Calculations on MoS3 (space group P21/m) (spin-unpolarized) with r²SCAN+rVV10 yield a ΔHf of -0.4 eV per atom. In the lab, MoS3 (phase not stated) shows a formation enthalpy of -61.2 kcal/mol (298 K). With r²SCAN, we obtain for Cs2BaW2O8 (space group C2/c) a ΔHf of -2.6 eV per atom. With r²SCAN+rVV10, we obtain for BaUO4 (space group P-1) a ΔHf of -3.3 eV per atom. As measured, BaUO4 (Pbcm) has a formation enthalpy of -1988 kJ/mol. Calculations on TiRe (space group Pm-3m) with GGA-PBE yield a ΔHf of -0.4 eV per atom. With r²SCAN, we obtain for Ba2ThZrO6 (space group Fm-3m) a ΔHf of -3.6 eV per atom. With r²SCAN+rVV10, we obtain for VCl3 (space group R-3) a ΔHf of -1.7 eV per atom. Experimentally, it has a formation enthalpy of -581 kJ/mol (298 K). Calculations on BaCo2Al9 (space group P6/mmm) with r²SCAN yield a ΔHf of -0.4 eV per atom. With r²SCAN+rVV10, we obtain for Au4TiTe4 (space group P-43m) a ΔHf of -0.2 eV per atom. Calculations on Cu6GaAl (space group P4/mmm) with r²SCAN yield a ΔHf of -0.1 eV per atom. With r²SCAN+rVV10, we obtain for Tl2WO4 (space group P-3m1) a ΔHf of -1.7 eV per atom. Measurements on Tl2WO4 (phase not stated) find a formation enthalpy of -1159 kJ/mol (298 K). Calculations on Ga2Al2SeS5 (space group P2/m) with optB86b-vdW yield a ΔHf of -0.9 eV per atom. Calculations on Na3LuBr6 (space group C2) with r²SCAN+rVV10 yield a ΔHf of -1.9 eV per atom.